zircon-type BiVO4: theory against experiment

Density
- expt.: 6.25 g/cm³ (dreyerite, X-ray)
- calculated, r²SCAN+U: 6.26 g/cm³
- calculated, PBE: 6.066 g/cm³
- calculated, PBEsol: 6.29 g/cm³
- calculated, r²SCAN+D4: 6.31 g/cm³
- calculated, HSE06: 6.28 g/cm³
- calculated, r²SCANh: 6.31 g/cm³
- calculated, r2SCAN: 6.26 g/cm³
- calculated, r²SCAN+rVV10: 6.33 g/cm³

Lattice constant c
- expt.: 6.457 Å (powder)
- expt.: 6.458 Å (dreyerite, zircon type)
- expt.: 6.466 Å
- calculated, HSE06: 6.41 Å
- calculated, rVV10: 6.534 Å
- calculated, LDA: 6.362 Å
- calculated, PBE0: 6.41 Å
- calculated, r²SCAN0: 6.398 Å
- calculated, vdW-DF-cx: 6.433 Å
- calculated, revPBE: 6.496 Å
- calculated, PBEsol: 6.412 Å
- calculated, r2SCAN: 6.453 Å
- calculated, optB88-vdW: 6.485 Å
- calculated, optB86b-vdW: 6.458 Å
- calculated, vdW-DF2: 6.624 Å
- calculated, AM05: 6.405 Å
- calculated, PBE: 6.477 Å

Volume
- expt.: 14.63 Å³/atom (diffraction)
- calculated, LDA: 13.85 Å³/atom
- calculated, OFR2: 14.23 Å³/atom
- calculated, revTPSS: 14.49 Å³/atom
- calculated, r²SCAN+D4: 14.21 Å³/atom
- calculated, PBE0: 14.27 Å³/atom
- calculated, PET-OMat-S (machine-learned potential): 14.86 Å³/atom
- calculated, PBE: 14.77 Å³/atom
- calculated, mBEEF: 14.44 Å³/atom
- calculated, HSE06: 14.27 Å³/atom
- calculated, B3LYP: 14.69 Å³/atom
- calculated, r2SCAN: 14.32 Å³/atom
- calculated, PBEsol: 14.25 Å³/atom
- calculated, MS2: 14.28 Å³/atom
- calculated, rVV10: 14.77 Å³/atom

Lattice constant a
- expt.: 7.3 Å (zircon)
- expt.: 7.307 Å
- expt.: 7.305 Å (300 K, synchrotron powder XRD)
- calculated, PBE: 7.398 Å
- calculated, LAK: 7.362 Å
- calculated, SCAN: 7.297 Å
- calculated, PBE0: 7.31 Å
- calculated, optB88-vdW: 7.343 Å
- calculated, r²SCAN0: 7.261 Å
- calculated, vdW-DF-cx: 7.312 Å
- calculated, HSE06: 7.31 Å
- calculated, AM05: 7.33 Å
- calculated, revPBE: 7.468 Å
- calculated, LDA: 7.222 Å
- calculated, r2SCAN: 7.309 Å
- calculated, PBEsol: 7.303 Å
- calculated, BLYP: 7.471 Å

Highest zone-center phonon (calculated without LO-TO splitting)
- expt.: 858 cm⁻¹ (Raman)
- calculated, vdW-DF-cx: 858 cm⁻¹
- calculated, r2SCAN: 876.8 cm⁻¹
- calculated, r²SCANh: 897 cm⁻¹
- calculated, PBEsol: 861.8 cm⁻¹
- calculated, MACE-MPA-0 (machine-learned potential): 865.9 cm⁻¹
- calculated, PBE: 837.4 cm⁻¹
- calculated, HSE06: 904 cm⁻¹
- calculated, HISS: 937.4 cm⁻¹
- calculated, PET-OMAD-S (machine-learned potential): 849.8 cm⁻¹
- calculated, PBE0: 906.5 cm⁻¹